Calculated properties

DFT-PBEsol predicts that PbSi4C5 (Imm2, No. 44) has a bulk modulus of 193 GPa. DFT-HSE06 gives Sr3CaPb2Sn2O12 (P1, No. 1) a calculated electronic band gap of 2.49 eV. DFT-r2SCAN gives CsAuBr6 (R-3, No. 148) (remark: doubtful) an ε_∞ (isotropic average) of 6.305 and a directionally averaged long-wavelength refractive index of 2.511. DFT-PBEsol gives L12 Pt3Ga a formation energy per atom of -0.46 eV atom⁻¹. Experiment gives it a formation enthalpy of -165 kJ/mol (powder, direct synthesis calorimetry at 1373 K). DFT-PBEsol predicts that Ti4AgAl3 (Pmmm, No. 47) has a ρ(300 K) of 29.3 μΩ·cm. DFT-PBEsol predicts that AgInSn (Ima2, No. 46) has an a-axis length of 5.727 Å, a b-axis lattice constant of 6.845 Å, a unit-cell parameter c of 6.813 Å, a crystal density of 8.490 g/cc and a mean distance to the closest neighbouring atom of 2.918 Å. optPBE-vdW gives HfV2CN2 (I4mm, No. 107) an electronic density of states near the Fermi level (within about 0.2 eV) of 0.602 states/eV per atom. rVV10 predicts that HfCo2Ag (P4/mmm, No. 123) (on the lattice of HfCo2Cu) has an electronic density of states near the Fermi level (within about 0.2 eV) of 0.734 states/eV per atom, a Fermi velocity averaged over the Fermi surface of 2.218 10⁵ m/s, a spin polarization near the Fermi level of -78.59 % and a largest local spin magnetic moment μ_spin of 0.494 Bohr magnetons. PET-OMAD-S+D3(BJ) (machine-learned potential) gives Cd3Mg2STe4 (R3m) a Hill-averaged shear modulus G_H of 12.04 GPa, a Young's modulus (Voigt–Reuss–Hill average) of 33.10 GPa, a C11 of 63.57 GPa, a C12 of 34.96 GPa, a C13 of 32.10 GPa and a C33 of 70.89 GPa. PBEsol0+SOC predicts that Pb3SnS4 (R-3m, No. 166) (at 2 GPa) (remark: doubtful: the k-mesh, or the interpolation on it, may be too coarse) has a calculated electronic band gap of 0.50 eV. mBEEF predicts that ZnHg2Te3 (I212121, No. 24) (remark: doubtful: it includes the strain energy of another functional's geometry) has an enthalpy of mixing ΔH_mix from the P6422 end members ZnTe and HgTe of 13.54 meV per atom. DFT-r2SCAN gives Cu2SnS3 (Cc) (at 9 GPa) a wavenumber of the lowest-lying optical phonon at the Brillouin zone centre (negative if imaginary) of 45.24 1/cm. DFT (LDA) gives TiIr7 (Fm-3m, No. 225) an electronic density of states near the Fermi level (within about 0.2 eV) of 0.601 states/eV per atom. PBEsol+DMFT predicts that Ti5MoN6 (P-62m, No. 189) has a largest paramagnetic-state d-shell local moment at long times of 0.247 Bohr magnetons, a largest instantaneous d-shell magnetic moment of 1.657 Bohr magnetons and an effective mass enhancement of 1.262. DFT-PBEsol gives Mg6Hf2ZrIn3 (C2/m, No. 12) (at 8 GPa) an electronic density of states near the Fermi level (within about 0.4 eV) of 0.416 states/eV per atom. SevenNet-0 (machine-learned potential) predicts that SnSiC (P-3m1) (-3% uniaxial strain along [1-100]) has a strain energy E_s of 2.918 meV per atom and a tension-positive uniaxial stress of -1.518 GPa.